Calculated properties

Calculations on tetragonal spinel nickel chromite with r2SCAN yield a DOS within ~0.4 eV of EF of 0.638 states/eV per atom, a spin polarization near EF of -18.37 % and a maximum spin magnetic moment on a single atom of 2.874 μB. When NiCr2O4 (Fddd) is measured, the ordered moment is 1.83 μB (for Ni, 2 K, neutron powder diffraction).

With HSE06, we obtain for RuRh2Ga3 in #164 a DOS within ~0.4 eV of EF of 0.169 states/eV per atom.

Calculations on the neutral N(i) defect in ScHf3Al8 in #156 (36-atom simulation cell) with TM yield a DOS within ~0.4 eV of EF of 0.383 states/eV per atom.

Calculations on a neutral Ba vacancy (next to 6 Au, 1 Ba and 6 Ge) in Ba4Au5Ge3 in Cm (36-atom cell) with r2SCAN+rVV10+SOC yield a DOS within ~0.4 eV of EF of 0.397 states/eV per atom.